Computed values

C40 chromium disilicide
functional: PBEsol
calculated direct band gap: 0.513 eV
experiment: smallest direct gap = 0.67 eV (optical absorption)

C11H20N2Te3 (space group P1)
functional: r2SCAN+D3(BJ)
calculated direct band gap: 1.459 eV

Sr3SiO (space group Pnma), +0.75% shear strain between [100] and [010]
functional: PBEsol
calculated direct band gap: 0.289 eV
experiment: unstrained Sr3SiO (Pnma): band gap = 0.84 eV (powder, diffuse reflectance)

La₃Ag₃Sb₄ (space group I-43d, no. 220)
functional: GW (G₀W₀@HSE06)
calculated direct band gap: 1.036 eV

Bi₂OS₂ (space group P4/nmm, no. 129), -2.25% isotropic strain within the (001) plane
functional: HSE06+D3
calculated direct band gap: 1.340 eV
strain-induced change in total energy: 14.55 meV/atom
mean in-plane normal stress in the tension-positive convention: -4.722 GPa
experiment: unstrained Bi2OS2 (tetragonal layered, CeOBiS2 type, P4/nmm): band gap = 0.99 eV (powder, diffuse reflectance)

Rb₂CdSnTe₄ (space group I-42m, no. 121)
functional: HSE06
calculated direct band gap: 1.972 eV
hole conductivity effective mass (directional harmonic mean): 0.737 m0

InCuPbS₃ (space group Cmcm, no. 63)
functional: PBEsol
calculated direct band gap: 0.666 eV

CaIrO3-type magnesium metasilicate
functional: r2SCAN
calculated direct band gap: 6.023 eV
experiment: MgSiO3 (enstatite, Pbca): band gap = 8.8 eV (300 K, normal-incidence specular reflectance)